Simulation summary

Formula	Symmetry	Functional	Result	measured
CaRhIn4	Pmma, no. 51	r2SCAN	electrical resistivity along the a axis at 300 K 27 uOhm cm; b-axis resistivity at 300 K 12 uOhm cm; ρc(300 K) 21 uOhm cm	-
BaZn5	Cmcm, no. 63	r2SCAN	electrical resistivity along the a axis at 300 K 47 uOhm cm; b-axis resistivity at 300 K 34 uOhm cm; ρc(300 K) 25 uOhm cm	-
Y4CN	Imma, no. 74	r2SCAN	electrical resistivity along the a axis at 300 K 56 uOhm cm; b-axis resistivity at 300 K 51 uOhm cm; ρc(300 K) 54 uOhm cm	-
Ni2Pt	Cmcm, no. 63	PBEsol	electrical resistivity along the a axis at 300 K 3.4 uOhm cm; b-axis resistivity at 300 K 4.8 uOhm cm; ρc(300 K) 4.9 uOhm cm	-
YRu2Si2	I4/mmm	r2SCAN	electrical resistivity along the a axis at 300 K 19 uOhm cm; ρc(300 K) 11 uOhm cm	-
Hf2ZrN	Cmmm, no. 65	r2SCAN	electrical resistivity along the a axis at 300 K 35 uOhm cm; b-axis resistivity at 300 K 22 uOhm cm; ρc(300 K) 21 uOhm cm	-
BaIrAl2	Cmcm, no. 63	r2SCAN	electrical resistivity along the a axis at 300 K 23 uOhm cm; b-axis resistivity at 300 K 110 uOhm cm; ρc(300 K) 21 uOhm cm	-
CaPtIn2	Cmcm, no. 63	PBEsol with spin–orbit coupling	electrical resistivity along the a axis at 300 K 15 uOhm cm; b-axis resistivity at 300 K 24 uOhm cm; ρc(300 K) 13 uOhm cm	resistivity 20 μΩ cm (295 K)
Sc4ZnAl3	R-3m, no. 166	r2SCAN	electrical resistivity along the a axis at 300 K 18 uOhm cm; ρc(300 K) 19 uOhm cm	-
Ca2CuAl3	P6_3/mmc, no. 194	r2SCAN	electrical resistivity along the a axis at 300 K 19 uOhm cm; ρc(300 K) 30 uOhm cm	-
Y4Co3Ga16	P4/mmm	r2SCAN	electrical resistivity along the a axis at 300 K 19 uOhm cm; ρc(300 K) 85 uOhm cm	-
MgPtZn2	I4/mmm, no. 139	PBEsol with spin–orbit coupling	electrical resistivity along the a axis at 300 K 6.7 uOhm cm; ρc(300 K) 12 uOhm cm	-
LuFe4B	P6/mmm	PBEsol	electrical resistivity along the a axis at 300 K 35 uOhm cm; ρc(300 K) 28 uOhm cm	-
D024 TiPd3	-	r2SCAN	electrical resistivity along the a axis at 300 K 37 uOhm cm; ρc(300 K) 33 uOhm cm	-
LaPtAuGa2	P4/nmm, no. 129	r2SCAN	electrical resistivity along the a axis at 300 K 32 uOhm cm; ρc(300 K) 110 uOhm cm	-
SrMgIr2Si	P4/nmm, no. 129	PBEsol with spin–orbit coupling	electrical resistivity along the a axis at 300 K 31 uOhm cm; ρc(300 K) 9.9 uOhm cm	-